crystal; space group; system; theory; remark; atomic volume [A^3/atom]; measured
CaHOAt; C2/m, no. 12; -; PET-MAD-S 1.6 (machine-learned potential); -; 22.8; -
TeCl3; Cm, no. 8; at p = 6 GPa; rVV10; -; 24.0; -
Zn2Hg2SeTe3; P3m1; -; WC; -; 29.8; -
Nb4WMo3; P4/mmm; -; r2SCAN; -; 16.7; -
ZnScAlSe3Te; P1, no. 1; -; PET-OMAD-S (machine-learned potential); -; 26.7; -
In6N3S2O; C2/m, no. 12; -; PBEsol; -; 15.8; -
InBiS3; Cmc2_1, no. 36; -; HSE06+D3(BJ); -; 23.9; -
KGeO6I; P312, no. 149; -; LAK; -; 14.6; -
Ba4Sn3O10; I4/mmm; -; MACE-MPA-0 (machine-learned potential); -; 15.6; -
Co2NiAl; P4/mmm, no. 123; at p = 6 GPa; HSE06; -; 11.3; -
Zr3N2S; P6_3/mmc, no. 194; -; PBEsol; -; 13.5; -
Mg3ZnO4; Imm2, no. 44; -; PBEsol; -; 11.1; -
Sr2IrRuFe2Pb4; C222; -; PET-OMat-S (machine-learned potential); -; 24.3; -
PdZn5; P-62m, no. 189; -; HSE03; -; 14.5; -
Bi2O3; Fdd2, no. 43; -; optB88-vdW; -; 24.1; Bi2O3 (P-421c): volume 16.88 Å³/atom (diffraction)
ScAl; P21/m; -; PET-OMat-S (machine-learned potential); -; 20.2; -
LiZnP; Cmc2_1, no. 36; -; r2SCAN+D3(BJ)-ATM; -; 14.7; LiZnP (F-43m): volume 16.08 Å³/atom (diffraction)
BaMg2O3; Immm, no. 71; under biaxial strain of -0.75% in the (010) plane; rigid-ion Morse (force field); -; 13.2; -
RbMgAgTe2; I-4m2, no. 119; uniaxial strain ε = +1% along [001]; mBEEF; -; 32.9; -
Li2CaCd2Te4; C2/m, no. 12; -; PBEsol; -; 29.2; -
ZrCoNiZn; F-43m; +0.5% uniaxial strain along [111]; PET-OMat-S (machine-learned potential); -; 14.0; -
Zn2TiO4; P-3m1; -; MACE-MPA-0 (machine-learned potential); -; 12.0; Zn2TiO4 (P4322): volume 10.81 Å³/atom (diffraction)
Hg3Zn3S4Te2; Cm; -; r2SCAN+D3(BJ); -; 25.2; -
Sb2Se2Te; R-3m; -1% uniaxial strain along [11-20]; rVV10; -; 29.9; unstrained Sb2Se2Te (R3m): volume 28.79 Å³/atom (diffraction)
Sb2OS2; Cmc2_1, no. 36; -; r2SCAN+D3(BJ); doubtful: it relaxed to a cell whose proportions differ from the given one's by over 8%; 21.3; Sb2OS2 (P-1): volume 22.01 Å³/atom (diffraction)
C2N2; Pbca, no. 61; -; vdW-DF3-opt1; -; 15.3; -
Sn5Si3; Amm2, no. 38; -; LDA; -; 27.4; -
ZnBiI; Cmcm; +1.6% uniaxial strain along [001]; r2SCAN+D3(BJ); -; 35.9; -
TiGe3C4; P3m1; -; PBEsol; -; 12.2; -
Ba3SrGa4Si4; P-6m2, no. 187; uniaxial strain ε = -2.25% along [0001]; PET-MAD-S 1.6 (machine-learned potential); -; 25.4; -
InGa3P4; P3m1, no. 156; under biaxial strain of -1.2% in the (10-10) plane; r2SCAN; -; 21.2; -
ZrP2O6F2; P-3m1, no. 164; under biaxial strain of +2% in the (0001) plane; LDA; -; 12.8; -